DFT results

Formula  Space group  Case  Theory  Remark  Volume [Å³ per atom]  experiment
Ru$_{3}$Ni$_{2}$Cu intermetallic  P3m1, trigonal  -  DFT (PBEsol)  -  12.3  -
Sr4IrAg3  R-3m  -  HISS  -  28.6  -
MnCoLi$_{2}$ intermetallic  P4/mmm, tetragonal  -  PET-OMat-S (machine-learned potential)  -  12.8  -
KHgPS$_{4}$  I-4, tetragonal  -  PET-MAD-S 1.6+D3(BJ) (machine-learned potential)  doubtful: it relaxed to a cell whose proportions differ from the given one's by over 8%  29.0  -
cobalt platinum germanide (CoPtGe$_{8}$)  C222, orthorhombic  -  DFT (PBEsol)  -  16.6  -
Sb$_{4}$Te$_{4}$Se$_{3}$S  P1, triclinic  -1% strain applied along the [010] axis  DFT (PBEsol)  -  28.7  -
Ba$_{3}$RhC$_{3}$N$_{3}$  P6$_{3}$/m, hexagonal  -0.8% strain applied along the [11-20] axis  r2SCAN meta-GGA  -  21.5  -
francium yttrium lutetium sulfide (Fr$_{3}$YLu$_{2}$S$_{6}$)  C2/m, monoclinic  P = 1 GPa  PET-MAD-S 1.6 (machine-learned potential)  -  28.6  -
wilkmanite (Ni3Se4)  C2/m  -  r2SCAN meta-GGA  -  16.6  volume 16.79 Å³/atom (diffraction)
cobalt palladium silicide (Co$_{4}$PdSi$_{5}$)  P4/m, tetragonal  -  HISS  doubtful  11.0  -
Pd9AgBi2  P4/mmm  -  r²SCAN+SOC  -  16.6  -
Zn$_{3}$Hg$_{2}$S$_{4}$Te  Imm2, orthorhombic  -1.6% (001) biaxial strain  r2SCAN meta-GGA  -  23.4  -